DFT results

Calculations on ZrTa3AlC5 [#160] (uniaxial ε_[0001] = -2.25%, ε⊥ = 0) with LDA yield a D(E) averaged from about 0.2 eV below to about 0.2 eV above EF of 0.225 states/eV per atom and a uniaxial stress (tension positive) of -12.55 GPa.

Calculations on an ultrathin sheet of GeSnI4 (biaxial in-plane strain ε = +1.5%) with PBE+D3(BJ) yield an electron effective mass m* of 0.26 m0.

With PBEsol, we obtain for Ga2NP [#115] an atomic volume of 16 Å³ per atom.

Calculations on RbBiF6 (rubidium hexafluorobismuthate) [#148] with LDA yield a formation energy per atom of -2.2 eV/atom.

With PBE+U, we obtain for V5Bi3O14 [Cm] an a-axis lattice constant of 9.221 Å, a unit-cell edge length b of 14.69 Å, a unit cell dimension c of 5.231 Å and a β (conventional cell) of 98.40 deg.

Calculations on rhombohedral bismuth triselenide [#166] (at 1.5 gigapascals) with PBE+D3(BJ) yield an atomic volume of 27 Å³ per atom. Measurements on Bi2Se3 (R-3m) at ambient pressure find a volume of 28.38 Å³/atom (diffraction).

Calculations on YIn2AlO6 [#146] (+0.8% [0001] uniaxial strain) with PBE yield an atomic volume of 13 Å³ per atom.

Calculations on CdZn2Te3 [P63mc] with PET-OMat-S (machine-learned potential) yield a bulk elastic modulus of 39 GPa.

Calculations on CsRbAgAsCl6 [F-43m] with TPSS yield a formation energy per atom of -1.2 eV/atom.

With rSCAN, we obtain for AlB2 (aluminium diboride) [#191] (biaxially strained by +2.25% in the (10-10) plane) an energy relative to the unstrained structure of 12.00 meV/atom and an average in-plane stress (tensile positive) of 9.777 GPa.

Calculations on an ultrathin sheet of AuCl (gold monochloride) with PBE yield a calculated smallest direct gap of 2.239 eV.

Calculations on Sc2GaN3 [#139] (-3.6% [001] uniaxial strain) with r²SCAN yield a lowest zone-center optical phonon frequency (negative if imaginary) of -96.13 cm⁻¹.

Calculations on Ga4TeSe3 [P3m1] (-1.2% uniaxial strain along [11-20]) with SevenNet-l3i5+D3(BJ) (machine-learned potential) yield a lowest zone-center optical phonon frequency (negative if imaginary) of 14.47 cm⁻¹.

With rev-vdW-DF2, we obtain for ScBN2 [#187] (keeping the AlBN2 lattice) a D(E) averaged from about 0.2 eV below to about 0.2 eV above EF of 0.399 states/eV per atom and a mean Fermi speed of 2.593 10⁵ m/s.

Calculations on titania (anatase) (uniaxial ε_[110] = +1%, ε⊥ = 0) with PBE yield a static εr of 71. In experiments on unstrained TiO2 (anatase, I41/amd), the static permittivity is 31 (298 K, at 1 MHz).

With PBE, we obtain for Ir4GeSi3 [#26] (remark: doubtful: it includes the strain energy of another functional's geometry) a formation energy per atom of -0.6 eV/atom.

Calculations on ilmenite nickel titanium oxide [#148] (-2.4% [1-100] uniaxial strain) with PBE yield a highest spin magnetic moment among all atomic sites of 1.524 Bohr magnetons, an energy relative to the unstrained structure of 4.268 meV/atom and a uniaxial stress (tension positive) of -5.296 GPa. Experimentally, unstrained NiTiO3 (R-3) has an ordered moment of 2.25 μB (for Ni).

With PET-OMat-S (machine-learned potential), we obtain for InBi (indium monobismuthide) [#194] an atomic volume of 32 Å³ per atom. As measured, InBi (P4/nmm) has a volume of 29.88 Å³/atom (diffraction).

Calculations on InGa3Se3S [#156] ((0001) biaxial strain, ε∥ = +2%, ε⊥ = 0) with rev-vdW-DF2 (remark: doubtful: the gap is so narrow that the bands may be inverted) yield a hole effective mass (harmonic mean over directions) of 0.206 m0.

Calculations on LaSnPt2 [P4/mmm] with r²SCAN yield an elastic stiffness constant C33 of 146.6 GPa, an elastic stiffness constant C44 of 13.96 GPa, a VRH Poisson's ratio of 0.409, a polycrystalline longitudinal sound velocity of 3.361 km/s, a shear sound speed (polycrystalline) of 1.317 km/s and a Debye temperature (elastic) of 159.9 K.

With PBEsol, we obtain for BiOBr (bismuthyl bromide) [#62] (biaxially strained by +0.75% in the (001) plane) a static εr of 26.

With PBEsol, we obtain for ScMn4Al8 [#139] (+1.5% [100] uniaxial strain) a D(E) averaged from about 0.4 eV below to about 0.4 eV above EF of 0.657 states/eV per atom, an energy relative to the unstrained structure of 2.530 meV/atom and a uniaxial stress (tension positive) of 3.981 GPa.

With PBEsol, we obtain for Ti5CN4 [#166] (biaxially strained by -2% in the (0001) plane) an a-axis lattice constant of 2.927 Å, a unit cell dimension c of 37.04 Å, a density ρ of 5.572 g/cc, a mean NN distance of 2.088 Å, a d_min(N–first shell) of 2.084 Å and a maximum distance from N to its first-shell neighbors of 2.112 Å.

With PBE+D3(BJ), we obtain for 1T-niobium(IV) selenide (remark: without LO-TO splitting) a top zone-centre optical mode of 310 cm⁻¹.